First-principles data

Ca$_{2}$Mn$_{3}$O$_{8}$ [C2/m]
functional: r2SCAN+U
volume: 12 Å³ per atom
lab value: volume 11.53 Å³/atom (diffraction)

K$_{2}$LiAlH$_{6}$(11$\bar{2}$0) slab [R$\bar{3}$m]
functional: r²SCAN
surface energy σ: 0.4 J/m2

Rb2K(CO3)F [C2]
functional: r²SCAN
B$_{0}$: 30 GPa

SrNi2(AsO4)2 [R-3]
functional: r2SCAN+U
ρ$_{calc}$: 5.11 g/cc
formation energy ΔE$_{cp}$ relative to the most competing phases: 5 meV per atom

LaNi2GeH [Cmcm], (010) surface, no spin
functional: r²SCAN
surface energy σ: 0.9 J/m2

Ac6PtTe5 [C2/m]
functional: vdW-DF-cx
volume: 36 Å³ per atom

KCu$_{2}$TaSe$_{4}$ [Ama2]
functional: r2SCANh
formation energy per atom: -0.9 eV/atom

CaBe$_{2}$As$_{2}$ [P$\bar{3}$m1]
functional: diffusion Monte Carlo on cohesion (with LDA's fixed nodes)
DMC cohesive energy: 3.58 eV/atom

Zr4Ir [I4/m], (110) surface
functional: r2SCAN+rVV10
work function Φ: 3.7 eV

NaHoCl4 [P-1]
functional: r2SCAN+rVV10
formation energy per atom: -2.5 eV/atom

RbZnBi [P63/mmc]
functional: MS2
magnetic moment: 0.0 Bohr magnetons per atom

In$_{2}$VSe$_{4}$ [P$\bar{3}$m1]
functional: PBEsol with ACBN0's U's
average p-shell U value of the most electronegative anion from the ACBN0 functional: 4.7 eV

Ag5V12O32 [Cm]
functional: r²SCAN
formation energy per atom: -2.2 eV/atom

Mg$_{2}$ZnP$_{2}$ [P3m1]
functional: HSE
computed minimum direct energy gap: 2.24 eV

perovskite HoGaO$_{3}$
functional: HSE
remark: 4f levels left out
computed minimum direct energy gap: 5.81 eV

Ti$_{3}$ZnN [Pm$\bar{3}$m]
functional: the RPA on formation and cohesion (on r2SCAN's orbitals)
atomisation energy per atom within the random phase approximation (RPA): 4.82 eV/atom